Simulation summary

compound	symmetry	system	theory	result	measured
pyrochlore yttrium digermanate	Fd-3m, No. 227	-	PBE0	volume 11.0 Å³ per atom	Y2Ge2O7 (P41212): volume = 13.02 Å³/atom (diffraction)
IrCo2	P-3m1, No. 164	-	DFT-r2SCAN	bulk modulus 238 GPa	-
CoLaSi	P4/nmm, No. 129	-	DFT-r2SCAN	volume 20.2 Å³ per atom	-
WMg3O6	P21/c, No. 14	-	r²SCANh	energy of formation -2.71 eV per atom	-
Cs2CdO2	I4/mmm	-	DFT-HSE06	computed least direct gap 3.15 eV	-
Hf3Lu8Se18	Cm, No. 8	-	DFT-HSE06	computed least direct gap 1.77 eV; computed band gap with spin-orbit coupling 0.94 eV	-
Au3Tm	I4/mmm, No. 139	-	DFT-r2SCAN	volume 19.2 Å³ per atom	Au3Tm (Pmmn): volume = 18.83 Å³/atom (diffraction)
W7HfN12	P-31m, No. 162	-	DFT-r2SCAN	shear modulus 182 GPa; Young's modulus 445 GPa	-
WScBa2O6	R-3m, No. 166	-	r²SCAN+U	energy of formation -3.18 eV per atom	-
TlAg8Cu8Al15S32	P-4	-	r²SCANh	net moment 0.00 μB per atom	-
GaAgP2S6	C2, No. 5	orbitals: Ag Ga P S	r²SCAN+rVV10	share of P p at the top of a free layer's filled states 1 %; share of S s at the top of a free layer's filled states 1 %; share of S p at the top of a free layer's filled states 74 %; share of Ag s at the bottom of a free layer's empty states 4 %; share of Ag d at the bottom of a free layer's empty states 0.00 %; share of Ga s at the bottom of a free layer's empty states 29 %	-
NiZrSb	Pnma, No. 62	temperature: 1600	PET-MAD, by classical dynamics at 300 K	linear thermal expansion at 300 K in dynamics under a universal potential 11.5 10⁻⁶/K	-
AlCu2BSe4	I-4, No. 82	-	DFT-HSE06	volume 19.4 Å³ per atom	-
SiSBr2	C2/c, No. 15	-	HSEsol	computed least direct gap 4.51 eV; density 2.77 g/cm³; energy above competing phases 11 meV/atom	SiSBr2 (phase not stated): density = 2.945 g/cm³ (orthorhombic, X-ray density)
TiAl3N4	Pmn21, No. 31	-	DFT-r2SCAN	volume 11.0 Å³ per atom	-
In7NiCu8Te16	P-4, No. 81	-	DFT-r2SCAN	energy of formation -0.33 eV per atom	-
CoPd4B	I4/m	-	DFT-r2SCAN	bulk modulus 163 GPa	-
Zr5Cd2PbB8	P3m1	-	DFT-r2SCAN	density 7.40 g/cm³; cohesive energy 5.94 eV/atom; states at Fermi level 0.208 per eV per atom	-
MoOsB4	Pmma	-	DFT-r2SCAN	density 9.95 g/cm³; energy above competing phases -40 meV/atom; cohesive energy 6.80 eV/atom; states at Fermi level 0.17 per eV per atom	-
LiCuP2O6	C2/c	-	DFT-r2SCAN	density 3.46 g/cm³; energy above competing phases 67 meV/atom; cohesive energy 4.99 eV/atom	-
CrSeS	Imma, No. 74	-	DFT-r2SCAN	bulk modulus 46 GPa	-
TaPt5Mg5CuLa12O36	P-1, No. 2	-	DFT-HSE06	computed band gap with spin-orbit coupling 2.22 eV	-
Ca4H5(NH)(NH2)	Pmc21	-	DFT-r2SCAN	volume 12.3 Å³ per atom	-
Ca2PbSnTe4	P4/mmm	(001) surface	r²SCAN+rVV10	surface energy 0.40 J/m²	-